First-principles data

Formula, Space group, System, Method, Theoretical band gap [eV], lab value
Zr2TiGeO8, Cm, at 15 GPa, LDA, 3.39, -
Li2MnO2F, Cc, +2% biaxial strain in the (001) plane, PBEsol, 0.28, -
BaGeCl4, "P4/nmm, no. 129", -, HSE06@PBE, 3.96, -
ordered WS1.75Se0.25, "P3m1, no. 156", +0.8% biaxial strain parallel to (0001), HSE06@PBE, 1.20, -
PdIn2Zn, Pmm2, on the lattice of PdCd2Zn, PBEsol, 0.00, -
ZrSiN2O, "Cc, no. 9", fixed TiSiN2O cell, optB88-vdW, 3.44, -
AlH3, "R-3c, no. 167", -, HSE06@PBE, 3.65, "optical gap 3.72 eV (powder, UV-vis diffuse reflectance absorption edge)"
Al, -, uniaxial [111] strain of +1%, r2SCAN, 0.00, "unstrained Al (Fm-3m): band gap 0 eV (a metal, no gap)"